Calculated properties

PBEsol+DMFT gives tetragonal MnFe$_{4}$PdNi$_{4}$ (#99) a largest local d moment surviving at long times in the paramagnet of 3.295 Bohr magnetons and an instantaneous d-shell moment (maximum over sites) of 3.502 Bohr magnetons.
LDA predicts that a neutral Rb vacancy ($\mathrm{V_{Rb}}$) in monoclinic RbKAuSb (#11) (32-atom cell) (remark: doubtful: the moment doesn't fit the electron count, so bands are partly filled on this k-mesh) has a net magnetic moment of the simulation cell (spin only) of 0.745 Bohr magnetons and a highest spin magnetic moment among all atomic sites of 0.046 Bohr magnetons.
PBEsol predicts that monoclinic Y$_{5}$Ge$_{4}$ (#12) has an atomic volume of 23.0 Å3/atom. Experimentally, Y5Ge4 (Pnma) has a volume of 24.04 Å³/atom (298 K, diffraction).
r²SCAN+D3(BJ)-ATM gives a neutral B vacancy in YB (R-3m) (28-atom cell) a density of electronic states g(E) within roughly 0.4 eV on either side of the Fermi level of 0.696 states/eV per atom.
HSE06 gives a Bi-for-Te substitution ($\mathrm{Bi_{Te}}$) (next to 6 Sn) in monoclinic Sn$_{4}$Ge$_{2}$S$_{3}$Te$_{3}$ (#6) (1 in 6) a computed energy separation between the highest filled and lowest empty states of 0.000 eV.
r²SCAN gives Zn substituting for Co (14-fold site) in RuCo2Ni2Al5 (Cm) (1 in 6) a density of electronic states g(E) within roughly 0.4 eV on either side of the Fermi level of 0.277 states/eV per atom, a spin polarisation near the Fermi level of 2.70 %, a net magnetic moment of the simulation cell (spin only) of 5.206 Bohr magnetons and a highest spin magnetic moment among all atomic sites of 1.086 Bohr magnetons.
PBEsol gives BaSrSi3 (Amm2) a density of electronic states g(E) within roughly 0.4 eV on either side of the Fermi level of 0.481 states/eV per atom.
LDA predicts that MgIrZn2 (Fmmm) has an atomic volume of 13.7 Å3/atom.